Simulation summary

Within PBE0@PBE, orthorhombic HfSnO4 (No. 65) ([001] axis strained uniaxially by -1%) is found to have a calculated smallest direct gap of 4.701 eV.
orthorhombic AlB3N4 (No. 44) (under 6 GPa) was studied in GFN1-xTB (tight binding), where its volume equals 9 Å³/atom.
TiNbN2 (P-6m2) (+2% uniaxial strain along [0001]) was studied in DFT (r2SCAN), where its calculated band gap equals 0.0 eV.
Experiment gives Si0.75Ge0.25 (diamond-type random alloy, Fd-3m) a highest zone-centre phonon of 502 cm⁻¹ (film, 300 K, Raman scattering). orthorhombic GeSi3 (No. 31) (+3% isotropic strain within the (010) plane) was studied in DFT (PBEsol) (remark: without LO-TO splitting), where its highest zone-center phonon frequency equals 472 cm-1.
Within DFT (PBEsol), In2GaP3 (Imm2) is found to have a lattice constant a of 4.043 Å, a lattice constant b of 12.15 Å, a lattice constant c of 5.744 Å, a density of 4.618 g/cm³ and a mean distance to the nearest neighbour of 2.420 Å.
Within DFT (PBEsol), Ba2PbHfO6 (P4/mmm) is found to have a formation energy of -2.6 eV/atom.
orthorhombic SnSi2O6 (No. 21) was studied in DFT (PBEsol), where its mean electron effective mass equals 0.62 m_e.
When ScPd3 (Pm-3m) is measured, the volume is 15.79 Å³/atom (diffraction). Within DFT (PBEsol), L12 ScPd3 (No. 221) is found to have a volume of 15 Å³/atom.
ScCdGe (P63mc) was studied in rSCAN, where its density of states within about 0.2 eV of the Fermi level equals 0.392 states/eV per atom.
monoclinic LaTi3Si4 (No. 6) (-2.4% isotropic strain within the (010) plane) was studied in DFT (r2SCAN), where its density of states within about 0.2 eV of the Fermi level equals 0.557 states/eV per atom, its energy relative to the unstrained cell equals 13.22 meV/atom and its mean in-plane stress, positive in tension equals -4.847 GPa.
AuAg2Sn (P3m1) was studied in DFT (PBE) (remark: without LO-TO splitting), where its highest zone-center phonon frequency equals 145 cm-1.
Within WC, tetragonal CrB (No. 141) is found to have a density of states within about 0.2 eV of the Fermi level of 0.519 states/eV per atom.
ScGaO3 (R3c) was studied in DFT (PBE), where its density equals 4.902 g/cm³, its mean distance to the nearest neighbour equals 1.980 Å, its lattice constant a equals 5.229 Å, its lattice constant c equals 13.96 Å and its mean distance from the Ga site to its 6 nearest neighbours equals 2.053 Å.
hexagonal WMo3S8 (No. 187) was studied in DFT (PBE), where its calculated smallest direct gap equals 1.523 eV.
Within PET-MAD-S 1.6 (machine-learned potential), rhombohedral Sc2InAl2N5 (No. 166) (+4.5% isotropic strain within the (0001) plane) is found to have a volume of 11 Å³/atom.
orthorhombic SnSiGe2O8 (No. 44) was studied in MACE-MPA-0 (machine-learned potential), where its volume equals 10 Å³/atom.